With DFT (PBEsol), we obtain for ScB2C [Pmma] a calculated band gap of 0.00 eV.
Calculations on C4H12Ag2N4O8Pt [P21/c] with HSE06+D3 yield a calculated band gap of 3.09 eV.
With r2SCAN meta-GGA, we obtain for zinc iron oxide [I41/amd] a calculated band gap of 0.71 eV. Experiment gives ZnFe2O4 (spinel, Fd-3m) a band gap of 1.92 eV.
With WC, we obtain for GeSnC [Ima2] (external pressure of 9 GPa) a calculated band gap of 0.00 eV.
With PBE0@PBE, we obtain for AlBN2 [Pmma] a calculated band gap of 4.28 eV.
With HSE06 hybrid DFT, we obtain for Ga3InAsP3 [Amm2] a calculated band gap of 1.44 eV.
With r2SCAN meta-GGA, we obtain for AlNb4C2 [R-3m] a calculated band gap of 0.00 eV.
With DFT (PBEsol), we obtain for Al4PbBaS8 [P422] (-1.5% (100) biaxial strain) a calculated band gap of 3.02 eV.
Calculations on SrOs2O6 [P63/mcm] with N12 (remark: doubtful: the gap is so narrow that the bands may be crossed or inverted) yield a calculated band gap of 0.06 eV.
Calculations on indium trifluoride [R-3c] with GW (G₀W₀@PBE) yield a calculated band gap of 7.45 eV. When InF3 (R-3c) is measured, the band gap is 8.2 eV.
Calculations on SnAlAu2Ba [P4/nmm] (external pressure of 0.5 GPa) with AM05 yield a calculated band gap of 0.00 eV.
With MS-PBEl, we obtain for Y4Sb3Bi [Cmmm] a calculated band gap of 0.00 eV.
With r²SCAN+rVV10, we obtain for Mo2VReS8 [Imm2] (+2.4% biaxial strain in the (010) plane, other dimensions held) a calculated band gap of 0.28 eV.
With MS2, we obtain for In2Ga2P3As [Cmm2] (ordered Cmm2 structure) a calculated band gap of 1.01 eV.
Calculations on L10 RhV (sheared by +1.12% between the [110] and [001] axes) with HSE06 hybrid DFT yield a calculated band gap of 0.00 eV.
Calculations on Sb4Se3 [R-3m] (-3% biaxial strain in the (0001) plane) with rev-vdW-DF2 yield a calculated band gap of 0.00 eV.
With PBEsol+D3(BJ), we obtain for In3NP2 [P3m1] (+0.8% (0001) biaxial strain) a calculated band gap of 0.00 eV.
Calculations on Cu2CaGeSe4 [I-4] with HSE06 hybrid DFT yield a calculated band gap of 1.52 eV.
With PBEsol+D3(BJ), we obtain for CF5NS2 [P-1] (+2% (100) biaxial strain) a calculated band gap of 3.41 eV.
Calculations on ScGe3BiTe6 [R3m] with r²SCAN+rVV10 yield a calculated band gap of 0.00 eV.
Calculations on Gd2MoO6 [I-42m] with r2SCAN meta-GGA yield a calculated band gap of 3.64 eV. In experiments on Gd2MoO6 (C2/c), the band gap is 3.28 eV (powder, absorption edge from reflection spectrum).
With HSE06 hybrid DFT, we obtain for InNF [C2/m] a calculated band gap of 2.80 eV.
With BEEF-vdW, we obtain for MnAu4Mg3 [I4/mmm] a calculated band gap of 0.00 eV.
Calculations on CdHg2ZnS4 [Ama2] with MN15 yield a calculated band gap of 2.67 eV.